Compound	Space group	System	Method	Remark	Result	measured
orthorhombic SnTe (tin monotelluride)	Cmcm, orthorhombic	uniaxial [100] strain of -1%	LDA	doubtful	D(E) averaged from about 0.2 eV below to about 0.2 eV above E_F 0.032 states/eV per atom	-
rhombohedral CdSnTe3 (cadmium tin telluride)	R3m, rhombohedral	uniaxial [1-100] strain of +3%	PBE	-	volume per atom 31.2 Å^3/atom	-
FeRhPd2	Fm-3m	-	MACE-MPA-0 (machine-learned potential)	-	elastic stiffness c11 124.0 GPa; elastic stiffness c12 203.1 GPa; elastic stiffness c44 95.26 GPa	-
GaSe (gallium(II) selenide)	-	isolated sheet, biaxial in-plane strain ε = +1%	LDA	-	E(ε) − E(0) 1.775 meV/atom; mean in-plane 2D stress (positive = tensile) 0.921 N/m	-
CdMgSTe	R3m	+3% biaxial strain in the (10-10) plane	PBE	-	a-axis lattice constant 4.296 angstrom; cell length c 22.21 angstrom; volumetric mass density 4.049 g cm⁻³; ⟨d_NN⟩ 2.639 angstrom; d_min(S–first shell) 2.567 angstrom; largest S–ligand distance in the first coordination shell 2.617 angstrom	-
AgCuCl2	P3m1	-	PBEsol	-	bulk modulus K 46 GPa	-
orthorhombic ordered Sn1.5Ge1.5N4	Imm2, orthorhombic	-	PBE	-	volume per atom 12.3 Å^3/atom	-
monoclinic ordered CdSe0.25Te0.75	C2/m, monoclinic	-	PBEsol	-	D(E) averaged from about 0.2 eV below to about 0.2 eV above E_F 0.417 states/eV per atom	-
Sr3ZrSn2O9	Cmmm	+2% biaxial strain in the (010) plane, other dimensions held	SCAN	-	average electron effective mass 0.32 m₀	-
rock-salt niobium mononitride	-	-	LDA	doubtful: it includes the strain energy of another functional's geometry	E − E(P63/mmc) 155.0 meV/atom	-
orthorhombic TaVN2 (tantalum vanadium nitride)	Pmm2, orthorhombic	-	PET-OMat-S (machine-learned potential)	without LO-TO splitting	highest-frequency Γ mode without LO–TO splitting 622 cm-1	-
alpha-stannous oxide	-	ε_biax = -0.8% in the (001) plane	LDA	-	D(E) averaged from about 0.2 eV below to about 0.2 eV above E_F 0.066 states/eV per atom; E(ε) − E(0) 1.339 meV/atom; half-trace of the in-plane stress tensor (compression negative) -1.552 GPa	-
cubic YFeO3 (yttrium orthoferrite)	Pm-3m, cubic	-	SevenNet-0 (machine-learned potential)	-	longitudinal sound velocity v_l (polycrystalline) 7.067 km s⁻¹; transverse sound velocity v_t of the polycrystalline aggregate 3.726 km s⁻¹; θ_D from the mean sound velocity 545.7 K	YFeO3 (Pnma): longitudinal speed of sound = 6.9 km/s (single crystal), transverse speed of sound = 4.1 km/s (single crystal, 298 K)
tetragonal PrFe2Ge2 (praseodymium iron germanide)	I4/mmm, tetragonal	-	PBEsol	-	a-axis lattice constant 4.032 angstrom; cell length c 9.757 angstrom; volumetric mass density 8.330 g cm⁻³; ⟨d_NN⟩ 2.477 angstrom; d_min(Fe–first shell) 2.312 angstrom; largest Fe–ligand distance in the first coordination shell 2.312 angstrom	a = 4.069, c = 10.475 Å (diffraction)
tetragonal ordered Hf0.5Zr0.5O2	P-4m2, tetragonal	ε_biax = +1.5% in the (001) plane	GW (G0W0@LDA)	-	calculated direct band gap 5.879 eV	-
Cd3Mg3S5Te	P3m1	+4.5% shear strain between [0001] and [1-100]	MACE-MPA-0+D3(BJ) (machine-learned potential)	-	E(ε) − E(0) 1.024 meV/atom; shearing stress 0.241 GPa	-
trigonal ordered Cd0.5Hg0.5Te	P3m1, trigonal	-3% [11-20] uniaxial strain, lateral dimensions fixed	r2SCAN	without LO-TO splitting	highest-frequency Γ mode without LO–TO splitting 148 cm-1	-
monoclinic ordered Sb2S1.5Te1.5	C2/m, monoclinic	ε_biax = -0.75% in the (100) plane	PBE+D3(BJ)	-	volume per atom 28.0 Å^3/atom	-
trigonal La2O3 (lanthanum(III) oxide)	P-3m1, trigonal	ε_biax = +2.4% in the (10-10) plane	PBE	without LO-TO splitting	highest-frequency Γ mode without LO–TO splitting 426 cm-1	unstrained La2O3 (P-3m1): highest zone-centre phonon = 408 cm⁻¹ (single crystal, Raman spectroscopy)
CdAlS2Cl	P2/m	-	LDA	-	static k value 16.2	-
orthorhombic BaSrHf2O6 (barium strontium hafnium oxide)	Cmmm, orthorhombic	-	r2SCAN	doubtful	m_h* (harmonic average over directions) 1.549 m₀	-
rhombohedral Al1 As1 In1 P1	R3m, rhombohedral	+6.75% shear, axes [1-100] and [0001]	PBE	-	E(ε) − E(0) 10.21 meV/atom; shearing stress 1.912 GPa	-
Se3Cl2	P21/c	+2.4% uniaxial strain along [100], other dimensions held	HSE06@PBE	-	calculated band-gap energy 2.38 eV	-
monoclinic La2ScAlO6 (lanthanum scandium aluminum oxide)	C2/m, monoclinic	ε_biax = +3% in the (100) plane	r2SCAN	-	largest La–ligand distance in the first coordination shell 2.553 angstrom; strain perpendicular to the (100) plane -2.090 %	-
Mo3ReS5Se3	P3m1	-1.6% biaxial strain in the (0001) plane	PBE+D3(BJ)	-	strain perpendicular to the (0001) plane 0.691 %	-
orthorhombic ScPb2BiO6 (scandium lead bismuth oxide)	Amm2, orthorhombic	-	r2SCAN	-	volume per atom 14.7 Å^3/atom	-
orthorhombic ordered Si0.125Ge0.875	Pmm2, orthorhombic	+2.25% shear, axes [100] and [010]	RPBE	-	lowest optical phonon frequency at Γ (imaginary shown as negative) 72.24 cm-1	-
tetragonal Rb3CrF6 (rubidium chromium fluoride)	I4/mmm, tetragonal	-	RPBE	doubtful	average electron effective mass 1.85 m₀	-
tetragonal V2CrFe intermetallic	P4/mmm, tetragonal	-	PBE	-	volume per atom 12.1 Å^3/atom	-
cubic ZrOS (zirconium oxysulfide)	P2_13, cubic	-	PBEsol	-	lowest optical phonon frequency at Γ (imaginary shown as negative) 137.6 cm-1	-
rhombohedral AgBiS2 (silver bismuth disulfide)	R-3m, rhombohedral	-	SCAN	doubtful: it includes the strain energy of another functional's geometry	ΔH_f -0.23 eV per atom	AgBiS2 (phase not stated): formation enthalpy = -118.6 kJ/mol (298 K, EMF)
low quartz (silicon dioxide)	-	ε_biax = -0.5% in the (0001) plane	LDA	-	calculated band-gap energy 5.79 eV	unstrained SiO2 (hexagonal, P3121): band gap = 8.9 eV (direct)